DFT results

compound, space group, theory, calculated band gap E_g [eV], experimental value
Sc2Rb2Sb2O, I4/mmm, HSE06, 0.5, -
ZrTiO4, P1, HSE06, 4.4, "ZrTiO4 (alloy, Pbcn): band gap 3.65 eV (diffuse reflectance at room temperature)"
PtNi, Pm, HSE06, 0.0, "Pt0.5Ni0.5 (alloy, disordered fcc, Fm-3m): band gap 0 eV (a metal, no gap)"
C14H20ClN, P2_1, HSE06, 5.1, -